monoclinic ordered PtSe1.5S0.5 [C2/m] by MS-PBEl -> calculated VBM–CBM gap 0.00 eV
tetragonal SrRuPF [P4/nmm], (101) surface, film thickness 14.5 Å by DFT-LDA -> calculated VBM–CBM gap 0.00 eV
monoclinic CaPS3 [C2/m], two-dimensional structure, 2 monolayers by rev-vdW-DF2 -> calculated smallest valence-to-conduction band gap at the same k-point 2.514 eV
tetragonal Cu2CdSiS4 [I-42m], (100) surface, film thickness 13.5 Å by SCAN+rVV10 (remark: doubtful: it includes the strain energy of another functional's geometry) -> surface energy 1.04 J/m^2
orthorhombic Sr2FeO3 [Immm] by r²SCAN -> maximum site-projected spin moment 3.593 μB [experimental value: Sr2FeO3 (phase not stated): ordered moment = 3.1 μB (for Fe)]
cubic Cs2AgRhF6 [Fm-3m] by MS1 (remark: doubtful) -> directionally averaged hole effective mass (harmonic mean) 7.756 m0
rhombohedral NaAcPo2 [R-3m], (11-20) surface, film thickness 9.6 Å by r²SCAN -> E_vac − E_CBM 2.67 eV
orthorhombic ordered Sn0.5Ge0.125Si0.375 [Amm2], neutral F interstitial defect (F_i), 32-atom host supercell, chemical potentials taken from the elemental phases by vdW-DF-cx (remark: doubtful: it includes the strain energy of another functional's geometry) -> formation enthalpy -2.33 eV
orthorhombic Rh2Pt [Pnma], (100) surface, film thickness 8.1 Å by HSE -> DOS within ~0.2 eV of EF 0.954 states/eV per atom
wolframite-type NiMoO4 [P2/c] by HISS (remark: not the ground state) -> calculated max. energy gap near EF 3.516 eV, calculated gap between the highest occupied and lowest unoccupied levels 3.516 eV, maximum site-projected spin moment 1.761 μB [experimental value: band gap = 1.7 eV (polycrystal, 295 K, optical reflectance edge); NiMoO4 (C2/m): ordered moment = 1.62 μB (for Ni, 1.5 K, neutron powder diffraction)]
hexagonal Y3Au2Ag3 [P-62m], (10-10) surface, film thickness 19.1 Å by HSE -> DOS within ~0.2 eV of EF 0.507 states/eV per atom
TaTi2Si3 [P2/m] by TM (remark: doubtful: it includes the strain energy of another functional's geometry) -> E_form -0.57 eV/atom